Computed values

SbAsO4 (P21/m, #11) | G0W0 with the Bethe-Salpeter equation (from r2SCAN) (remark: estimated for the indirect exciton, with the direct one at 5.19 eV) | computed G0W0+BSE optical gap 4.97 eV
BiSnSe2 (P4/mmm, #123) | r2SCAN+rVV10 | formation energy -0.28 eV atom⁻¹
(011) Sn4Si2TeSe2S5 surface (P1, #1) | r2SCAN+rVV10 | E_surf 0.26 J m-2
Sn3Ge (I-42d, #122) | DFT-r2SCAN | volume 32.0 Å3/atom
Mg3Hf2TiPt6 (I4/mmm, #139) | DFT-r2SCAN | crystal density 13.80 g/cm^3 | energy relative to competing phases 20 meV per atom | atomisation energy per atom 5.73 eV atom⁻¹ | DOS at the Fermi level 0.53 per eV per atom
3C-SiC (F-43m) | DFT-HSE06 | computed electronic band gap 2.23 eV; vs lab value: band gap 2.3 eV (3C, indirect)
chromic oxide (C2/m, #12) | r2SCAN+U | maximum atomic magnetic moment μ_max 2.44 Bohr magnetons | spontaneous magnetization 0.00 T | lowest energy among non-FM spin configurations, referenced to FM -67 meV per magnetic atom; vs lab value: Cr2O3 (R-3c): ordered moment 2.48 μB (for Cr, by spherical neutron polarimetry)
(111) Sn3As4 surface (P-43m, #215) | r2SCAN+rVV10 (remark: may be polar) | E_surf 0.75 J m-2
KTe2 (C2/c, #15) | r2SCAN+rVV10 | crystal density 4.28 g/cm^3 | energy relative to competing phases 38 meV per atom | atomisation energy per atom 2.64 eV atom⁻¹ | DOS at the Fermi level 0.02 per eV per atom
Na4Ca2N (P-3m1) | r2SCAN+rVV10 | crystal density 1.44 g/cm^3 | energy relative to competing phases 9 meV per atom | atomisation energy per atom 2.36 eV atom⁻¹ | DOS at the Fermi level 0.37 per eV per atom
perovskite BaZrS3 (Pnma) | strained cells' levels (r2SCAN, without spin-orbit coupling) | electron DP constant 2.1 eV
YThSb2 (I41/amd, #141) | r2SCAN+rVV10 | total magnetic moment per atom 0.00 μ_B/atom
Pb2Se11 (P1, #1) | r2SCAN+rVV10 | total magnetic moment per atom 0.00 μ_B/atom
Li2MgSi (F-43m, #216), temperature: 300 | DFT-r2SCAN | κ_L along the highest-κ direction at room temperature (r2SCAN, BTE) 3.34 W m⁻¹ K⁻¹ | Tr(κ_L)/3 of the isotopically pure material at room temperature (BTE, r2SCAN functional) 3.37 W m⁻¹ K⁻¹ | four-phonon scattering fraction for heat-carrying modes at room temperature from the Boltzmann transport equation with r2SCAN 15.0 % | Λ at κ_cum/κ_L = 0.5 (r2SCAN phonon BTE, 300 K) 7.9 nm | aa component of the lattice thermal conductivity tensor at room temperature (BTE with r2SCAN force constants) 3.34 W m⁻¹ K⁻¹ | κ_L along b at room temperature (r2SCAN, phonon BTE) 3.34 W m⁻¹ K⁻¹
Mo3Al2Si4 (C222) | DFT-r2SCAN | volume 13.9 Å3/atom
CdSb2S4 (C2/m, #12) | r2SCAN+rVV10 | formation energy -0.43 eV atom⁻¹
sodium trioxovanadate(V) (R-3, #148), (11-26) surface | r2SCAN+rVV10 | E_surf 0.63 J m-2
RhGe (Pnma) | DFT-r2SCAN | bulk elastic modulus 170 GPa
strontium tellurite (C2/m, #12) | DFT-HSE06 | volume 18.9 Å3/atom; vs lab value: SrTeO3 (C2): volume 17.89 Å³/atom (295 K, diffraction)
YPt2CdBi2 (I-42d, #122) | r2SCAN+rVV10, with independent particles | optical constant k of the film at 248 nm 2.04 | n_film(248 nm) 2.26
Fe4Sb2O9 (Pbam, #55), temperature: 300 | Boltzmann equation in PET-OMat, on a structure that the potential relaxed and DFT didn't | average fractional linewidth Γ/ω at room temperature from the phonon BTE with an ML potential 2.10 % | wave-like tunneling fraction of κ_L at room temperature from the Boltzmann transport equation with a machine learning potential 9.00 % | τ_4ph⁻¹/τ_tot⁻¹ for heat-carrying phonons at room temperature (machine-learned potential, Boltzmann equation) 8.0 % | MLIP-BTE mean free path Λ_50 at 50% thermal conductivity accumulation at room temperature 50.5 nm
(110) Ga4Si3P3N13 surface (P-43n, #218) | DFT-r2SCAN | work function 6.61 eV
Sc3CO2 (Immm) | DFT-r2SCAN | 555 nm reflectivity contrast between light polarizations 7 points
Mg2Si5O12 (Ima2, #46) | DFT-r2SCAN | formation energy -3.00 eV atom⁻¹
La3Ti2Ge4N11 (P4bm, #100) | DFT-r2SCAN | total magnetic moment per atom 0.00 μ_B/atom
Mg2HfZr3N6 (C2/m) | DFT-r2SCAN | crystal density 7.02 g/cm^3 | energy relative to competing phases 45 meV per atom | atomisation energy per atom 6.36 eV atom⁻¹ | DOS at the Fermi level 0.22 per eV per atom
Tl4Ge8S3 (R-3m, #166) | HSE06, with r2SCAN's spin-orbit correction | computed photodiode band gap 0.56 eV
(1-11) Cs2TlSb7 surface (P-1, #2) | r2SCAN+rVV10 | E_surf 0.20 J m-2
LiBe5NOF12 (P1), (110) surface | r2SCAN+rVV10 (remark: may be polar) | E_surf 0.50 J m-2
Ge5Se2 (Cmmm) | r2SCAN+rVV10 | formation energy -0.01 eV atom⁻¹
Sr2BiO4 (Pbam) | DFT-r2SCAN | total magnetic moment per atom 0.00 μ_B/atom
CsPbSb (P3m1, #156) | r2SCAN+rVV10 | formation energy -0.44 eV atom⁻¹